First-principles data

compound	symmetry	case	measured	theory	volume [Å3/atom]
PtIrSi4	R-3m	under an applied pressure of 2 GPa	-	PET-OMAD-S (machine-learned potential)	15
carborundum (SiC)	P-6m2	-	SiC (R3m): volume = 10.36 Å³/atom (diffraction)	GGA-PBE	9
NbTiN2	P4/mmm	-	-	GGA-PBEsol	10
NiPtRu2Ge4	Pm	-	-	GGA-PBE	15
Ir2ThSi2	P4/nmm	under biaxial strain of +1.5% in the (001) plane	-	SevenNet-0 (machine-learned potential)	18
caesium auride (CsAu)	Pm-3m	-1.5% strain applied along the [111] axis	unstrained CsAu (Pm-3m): volume = 38.71 Å³/atom (diffraction)	PET-OMAD-S (machine-learned potential)	36
titanium orthosilicate (TiSiO4)	Cmmm	under biaxial strain of -1% in the (001) plane	-	GGA-PBE	9
cubic CsO4Cl	F-43m	-	volume = 21.01 Å³/atom (diffraction)	MACE-MPA-0+D3(BJ) (machine-learned potential)	21